Simulation summary

Q: What does PBEsol give for A15 Ti3Ir?
A: The unit-cell parameter a is 4.955 Å.
When it is measured, a = 5.009 Å (A15).

Q: What does PBE+U give for Cs2AgVS4 (Fddd)?
A: The unit-cell parameter a is 5.888 Å, the b-axis lattice constant is 14.369 Å and the unit-cell edge length c is 24.860 Å.
Experiment gives it a = 5.846, b = 13.943, c = 24.241 Å (diffraction, on the paper's own axes).